Computed values

[DFT (r2SCAN)] ordered In0.5Al0.5N (space group Cm, #8), C_N center (site 6 of 6), 1 in 18: total magnetic moment per cell = 0.998 Bohr magnetons, maximum local spin moment = 0.290 Bohr magnetons
[HSE06@PBE] cubic perovskite CaSnO3: calculated maximum gap around the Fermi energy = 3.091 eV, calculated highest occupied to lowest unoccupied eigenvalue gap = 3.091 eV; vs experimental value: CaSnO3 (orthorhombic perovskite): band gap 4.4 eV
[RPBE+D3] Hg2SeS (space group P-4m2): cell volume per atom = 28 Å³/atom
[r2SCAN+D3(BJ)-ATM] MgZn2Si3N6 (space group P31m, #157): incompressibility = 183 GPa
[r2SCAN+SOC] Ta4NbN5 (space group P-6m2), neutral N vacancy (site 3 of 3), 40-atom cell: DOS within ~0.4 eV of EF = 0.127 states/eV per atom
[DFT-LDA] Fe2PCl (space group P4mm, #99) (remark: doubtful): DOS within ~0.2 eV of EF = 0.716 states/eV per atom, ⟨vF⟩ = 2.477 10⁵ m/s
[vdW-DF] 1T-TiSe2 (space group P-3m1), sheet, 5 layers: WF = 5.4 eV
[HSEsol] ordered PbS0.5Se0.5 (space group P4/mmm, #123), (110) face, 9.0 Å film: calculated bandgap energy = 1.1 eV; vs experimental value: bulk PbS0.5Se0.5 (alloy, Fm-3m): band gap 0.33 eV (300 K)
[mBJ] AlGaO3 (space group R32): calculated bandgap energy = 6.0 eV; vs experimental value: AlGaO3 (alloy, R-3c): band gap 6.45 eV (film, XPS energy-loss onset)
[r2SCAN+D4] Sb2S3 (space group P-3m1, #164): calculated bandgap energy = 0.5 eV; vs experimental value: Sb2S3 (Pnma): band gap 1.7 eV (0 K)
[rVV10] beta-MgCl2, S_Cl center, under +1% of biaxial strain in the (0001) plane, 1 in 36: lattice parameter along the a axis = 3.693 Å, c-axis length = 5.730 Å, mean dopant-site bond length (CN = 3) = 2.513 Å, atomic volume change ΔΩ/Ω0 = -0.283 %
[GFN1-xTB (tight binding)] wurtzite Si0.5Ge0.5 (space group P6_3mc, #186), neutral Ge_Si center, 36-atom cell: calculated maximum gap around the Fermi energy = 0.427 eV, calculated highest occupied to lowest unoccupied eigenvalue gap = 0.427 eV; vs experimental value: Si0.5Ge0.5 (alloy, amorphous): optical gap 1.45 eV (film, hydrogenated a-Si,Ge:H, about 50 at.% Ge, glow discharge, Tauc plot)
[DFT (r2SCAN)] Ge5SiAsP5, neutral V_P center (site 2 of 5) in a sheet, 36-atom cell (remark: doubtful): WF = 5.1 eV
[DFT-LDA] Ti3MoCN (space group Imm2), (010) surface, 8.4 Å film: DOS within ~0.2 eV of EF = 0.852 states/eV per atom
[DFT (PBEsol)] CaMgSi (space group Pnma, #62), (001) face, 8.2 Å film: valence band maximum below the vacuum level = 2.7 eV
[DFT (PBE)] rutile TiO2 (space group P4_2/mnm, #136), (001) face, 5.9 Å film: valence band maximum below the vacuum level = 6.9 eV; vs experimental value: ionisation energy 7.36 eV (single crystal, (001) face, photoelectron spectroscopy)
[DFT (r2SCAN)] Zn3CdTeSe3 (space group R3m, #160): cell volume per atom = 26 Å³/atom
[DFT (PBEsol)] RbKAl2F8 (space group Cmmm, #65), neutral V_Al center, 24-atom cell: average displacement of first-nearest-neighbor atoms away from the defect site = 0.016 Å, maximum host-atom displacement Δr_max = 1.253 Å
[DFT (PBE)] Na2CrO4 (space group Cmcm, #63), N_O center (3-fold site), 4.17% N: total magnetic moment per cell = 1 Bohr magnetons, maximum local spin moment = 0.440 Bohr magnetons
[r2SCAN+rVV10] zinc-blende ScN, (110) face, 8.6 Å film: E_surf = 1.9 J m-2
[vdW-DF-C09] MgAl2 (space group P-3m1, #164): DOS within ~0.2 eV of EF = 0.354 states/eV per atom, ⟨vF⟩ = 11.76 10⁵ m/s
[DFT (PBEsol)] In3GaP3Sb (space group Pmm2, #25), Sn_In center (next to 2 P and 2 Sb), 16.7% Sn: lattice parameter along the a axis = 4.151 Å, unit-cell edge length b = 8.624 Å, c-axis length = 5.834 Å, mean dopant-site bond length (CN = 4) = 2.723 Å, atomic volume change ΔΩ/Ω0 = 0.639 %
[HSE06@PBE] BaS2 (space group C2/c, #15), (010) face, 7.2 Å film: calculated min. direct gap = 2.220 eV
[HSE06@PBE] β-Ga2O3 (space group C2/m), (100) surface, 11.9 Å film: EA = 4.4 eV; vs experimental value: electron affinity 4 eV (single crystal, (100) face, photoemission spectroscopy)